Computed values

Na2Au (space group Fm-3m)
functional: r²SCAN
volume: 27.7 Å³ per atom
experiment: Na2Au (I4/mcm): volume = 25.31 Å³/atom (diffraction)

PON (space group I-43m, #217)
functional: r²SCAN
volume: 18.3 Å³ per atom

Sr2GaTaO6 (space group I4/m, #87)
functional: r²SCAN
volume: 12.3 Å³ per atom
experiment: volume = 12.27 Å³/atom (298 K, diffraction)

TcRuSi (space group Pnma, #62)
functional: r²SCAN
volume: 13.5 Å³ per atom

ErWB4 (space group Cmmm, #65)
functional: r²SCAN
volume: 10.4 Å³ per atom

Y5Ru2Bi (space group I4/mcm, #140)
functional: r²SCAN
volume: 25.8 Å³ per atom

Mg2NbS2F3 (space group P-6m2, #187)
functional: r²SCAN
volume: 15.0 Å³ per atom

HfTi4Ta4W (space group P4/m, #83)
functional: r²SCAN
volume: 17.8 Å³ per atom

Li3Ni7TiO11 (space group Cm, #8)
functional: r²SCAN
volume: 8.8 Å³ per atom

ScV2MoC3H (space group C2/m, #12)
functional: r²SCAN
volume: 10.1 Å³ per atom

Li3ScTi4Co2Ni3Ge5 (space group P1, #1)
functional: r2SCAN+rVV10
volume: 13.2 Å³ per atom

MgSc3CrZr3N8 (space group Pmmm, #47)
functional: r²SCAN
volume: 11.3 Å³ per atom

KLu2CuO4 (space group P-3m1, #164)
functional: r²SCAN
volume: 14.8 Å³ per atom

Zn3SeS2 (space group Cc, #9)
functional: r²SCAN
volume: 20.6 Å³ per atom

SiOSe (space group P2_1/c, #14)
functional: r²SCAN
volume: 22.4 Å³ per atom

Bi3Os3O11 (space group Pn-3)
functional: r²SCAN
volume: 12.0 Å³ per atom